| compound | space group | case | functional | remark | result | expt. |
|---|---|---|---|---|---|---|
| simple cubic tin | - | - | DFT-LDA | - | elastic stiffness coefficient c44 6.75 GPa; polycrystalline Poisson's ratio ν (Hill average) 0.360 | Sn (I41/amd): Poisson's ratio 0.36 |
| Na2Zn | I4/mcm, #140 | - | MACE-MPA-0 (machine-learned potential) | doubtful: it relaxed to a cell whose proportions differ from the given one's by over 8% | elastic stiffness coefficient c44 8.40 GPa; polycrystalline Poisson's ratio ν (Hill average) 0.276; aggregate compressional wave velocity V_P 3.234 km/s; transverse acoustic velocity v_T in polycrystalline form 1.798 km/s; θ_D from the mean sound velocity 198.3 K | - |
| WZn3 | Pm-3m, #221 | - | GGA-PBE | - | elastic stiffness coefficient c44 120.1 GPa; polycrystalline Poisson's ratio ν (Hill average) 0.264; aggregate compressional wave velocity V_P 5.150 km/s; transverse acoustic velocity v_T in polycrystalline form 2.915 km/s; θ_D from the mean sound velocity 398.8 K | - |
| CSi3 | P-4m2 | - | GFN1-xTB (tight binding) | - | elastic stiffness coefficient c44 89.30 GPa; polycrystalline Poisson's ratio ν (Hill average) 0.278; Vickers hardness (empirical model) 10.17 GPa; aggregate compressional wave velocity V_P 9.370 km/s; transverse acoustic velocity v_T in polycrystalline form 5.198 km/s; θ_D from the mean sound velocity 683.6 K | - |
| AlGa2N2Sb | P3m1, #156 | - | MACE-MPA-0 (machine-learned potential) | - | elastic stiffness coefficient c44 12.07 GPa; polycrystalline Poisson's ratio ν (Hill average) 0.309; aggregate compressional wave velocity V_P 4.447 km/s; transverse acoustic velocity v_T in polycrystalline form 2.339 km/s; θ_D from the mean sound velocity 305.5 K | - |
| B2 ruthenium aluminide | - | - | r2SCAN+rVV10 | - | elastic stiffness coefficient c44 139.4 GPa; polycrystalline Poisson's ratio ν (Hill average) 0.272; aggregate compressional wave velocity V_P 6.928 km/s; transverse acoustic velocity v_T in polycrystalline form 3.875 km/s; θ_D from the mean sound velocity 543.7 K | Poisson's ratio 0.28 (polycrystal, experimental column of Table 8) |
| Hg5S4Se | R3m | - | Stillinger-Weber (force field) | - | elastic stiffness coefficient c44 20.71 GPa; polycrystalline Poisson's ratio ν (Hill average) 0.341; aggregate compressional wave velocity V_P 3.492 km/s; transverse acoustic velocity v_T in polycrystalline form 1.714 km/s; θ_D from the mean sound velocity 194.2 K | - |
| rhombohedral Bi | R-3m | - | GGA-PBE | - | elastic stiffness coefficient c44 7.34 GPa; max. Γ phonon freq. (computed cell) 101.0 1/cm | C44 10.8 GPa (single crystal) |
| wurtzite GaP | P63mc | - | MACE-MPA-0 (machine-learned potential) | - | elastic stiffness coefficient c44 35.96 GPa; polycrystalline Poisson's ratio ν (Hill average) 0.279; Vickers hardness (empirical model) 6.362 GPa; aggregate compressional wave velocity V_P 5.870 km/s; transverse acoustic velocity v_T in polycrystalline form 3.252 km/s; θ_D from the mean sound velocity 391.0 K | GaP (F-43m): Poisson's ratio 0.31 (single crystal), Knoop hardness 8.34 GPa, longitudinal speed of sound 6.32 km/s (298 K), transverse speed of sound 3.75 km/s, Debye temperature 446 K (300 K) |
| palladium | - | - | GGA-PBE | - | elastic stiffness coefficient c44 72.91 GPa; polycrystalline Poisson's ratio ν (Hill average) 0.368; aggregate compressional wave velocity V_P 4.521 km/s; transverse acoustic velocity v_T in polycrystalline form 2.068 km/s; θ_D from the mean sound velocity 278.4 K | C44 71.6 GPa (single crystal, 298 K), Poisson's ratio 0.39 (296 K, annealed), longitudinal speed of sound 4.68 km/s (polycrystal), transverse speed of sound 2.005 km/s (cubic, 0 K), Debye temperature 275 K (fcc, 298 K, calorimetric) |
| Tl2O3 | R-3c | - | GGA-PBE | doubtful | elastic stiffness coefficient c44 26.66 GPa; polycrystalline Poisson's ratio ν (Hill average) 0.367; aggregate compressional wave velocity V_P 3.883 km/s; transverse acoustic velocity v_T in polycrystalline form 1.781 km/s; θ_D from the mean sound velocity 241.9 K | - |
| AlGa4In3Sb8 | R3m, #160 | - | MACE-MPA-0 (machine-learned potential) | - | elastic stiffness coefficient c44 18.92 GPa; polycrystalline Poisson's ratio ν (Hill average) 0.295; Vickers hardness (empirical model) 3.296 GPa; aggregate compressional wave velocity V_P 3.782 km/s; transverse acoustic velocity v_T in polycrystalline form 2.041 km/s; θ_D from the mean sound velocity 213.2 K | - |
| Al2Ga4N3P3 | P3m1, #156 | - | GGA-PBEsol | doubtful | elastic stiffness coefficient c44 49.05 GPa; polycrystalline Poisson's ratio ν (Hill average) 0.275; Vickers hardness (empirical model) 9.161 GPa; aggregate compressional wave velocity V_P 6.803 km/s; transverse acoustic velocity v_T in polycrystalline form 3.792 km/s; θ_D from the mean sound velocity 505.9 K | - |
| Al2PdSi2 | P-3m1, #164 | - | PET-OMat-S (machine-learned potential) | - | elastic stiffness coefficient c44 43.49 GPa; polycrystalline Poisson's ratio ν (Hill average) 0.348; aggregate compressional wave velocity V_P 5.563 km/s; transverse acoustic velocity v_T in polycrystalline form 2.683 km/s; θ_D from the mean sound velocity 346.7 K | - |
| AlCoCuTa | P4mm, #99 | - | PET-OMat-S (machine-learned potential) | - | elastic stiffness coefficient c44 118.1 GPa; polycrystalline Poisson's ratio ν (Hill average) 0.307; aggregate compressional wave velocity V_P 5.094 km/s; transverse acoustic velocity v_T in polycrystalline form 2.688 km/s; θ_D from the mean sound velocity 376.2 K | - |
| Ga2PSb | P-4m2, #115 | in the Ga2AsSb lattice | PET-OMAD-S (machine-learned potential) | - | elastic stiffness coefficient c44 40.68 GPa; polycrystalline Poisson's ratio ν (Hill average) 0.200; aggregate compressional wave velocity V_P 4.328 km/s; transverse acoustic velocity v_T in polycrystalline form 2.650 km/s; θ_D from the mean sound velocity 295.7 K | - |
| CsLiO | P6_3/mmc, #194 | - | MACE-MPA-0 (machine-learned potential) | - | elastic stiffness coefficient c44 14.46 GPa; polycrystalline Poisson's ratio ν (Hill average) 0.263; aggregate compressional wave velocity V_P 3.661 km/s; transverse acoustic velocity v_T in polycrystalline form 2.077 km/s; θ_D from the mean sound velocity 261.1 K | - |
| C4NbTa2Ti | R3m, #160 | - | PET-MAD-S 1.6 (machine-learned potential) | - | elastic stiffness coefficient c44 202.2 GPa; polycrystalline Poisson's ratio ν (Hill average) 0.234; aggregate compressional wave velocity V_P 6.562 km/s; transverse acoustic velocity v_T in polycrystalline form 3.866 km/s; θ_D from the mean sound velocity 574.8 K | - |
| In2AlSb3 | I-4m2 | - | GGA-PBE | - | elastic stiffness coefficient c44 28.38 GPa; polycrystalline Poisson's ratio ν (Hill average) 0.269; Vickers hardness (empirical model) 3.366 GPa; aggregate compressional wave velocity V_P 3.766 km/s; transverse acoustic velocity v_T in polycrystalline form 2.118 km/s; θ_D from the mean sound velocity 215.2 K | - |
| CeFeP2Ru | I-4m2, #119 | - | PET-OMat-S (machine-learned potential) | - | elastic stiffness coefficient c44 94.15 GPa | - |
| CsCl-type cobalt aluminide | - | - | r2SCAN+rVV10 | - | elastic stiffness coefficient c44 165.9 GPa; polycrystalline Poisson's ratio ν (Hill average) 0.225; aggregate compressional wave velocity V_P 7.755 km/s; transverse acoustic velocity v_T in polycrystalline form 4.620 km/s; θ_D from the mean sound velocity 681.0 K | Debye temperature 630 K (calorimetric, adiabatic low-temperature calorimetry) |
| dhcp Mg | P63/mmc | started as P63/mmc | EAM (force field) | - | elastic stiffness coefficient c44 14.37 GPa; polycrystalline Poisson's ratio ν (Hill average) 0.287; aggregate compressional wave velocity V_P 5.915 km/s; transverse acoustic velocity v_T in polycrystalline form 3.234 km/s; θ_D from the mean sound velocity 379.1 K | Mg (A3, P63/mmc): Poisson's ratio 0.291 (298 K); Mg (hcp, P63/mmc): Debye temperature 396 K (0 K, calorimetric); Mg (phase not stated): longitudinal speed of sound 5.77 km/s (polycrystal, drawn and annealed), transverse speed of sound 3.05 km/s (polycrystal, drawn and annealed) |
| O8Si2TaY | I-4m2, #119 | - | MACE-MPA-0 (machine-learned potential) | - | elastic stiffness coefficient c44 76.47 GPa; polycrystalline Poisson's ratio ν (Hill average) 0.307; aggregate compressional wave velocity V_P 7.494 km/s; transverse acoustic velocity v_T in polycrystalline form 3.953 km/s; θ_D from the mean sound velocity 584.3 K | - |
| wurtzite GaAs | P63mc | - | GFN1-xTB (tight binding) | - | elastic stiffness coefficient c44 22.60 GPa; polycrystalline Poisson's ratio ν (Hill average) 0.274; Vickers hardness (empirical model) 4.366 GPa; aggregate compressional wave velocity V_P 4.316 km/s; transverse acoustic velocity v_T in polycrystalline form 2.408 km/s; θ_D from the mean sound velocity 276.4 K | GaAs (F-43m): Poisson's ratio 0.244 (isotropic average of measured elastic constants), longitudinal speed of sound 5.24 km/s, transverse speed of sound 3.35 km/s (single crystal, 300 K, piezoelectrically active shear mode); GaAs (cubic, F-43m): Knoop hardness 7.35 GPa (298 K); GaAs (zincblende, F-43m): Debye temperature 344 K (300 K) |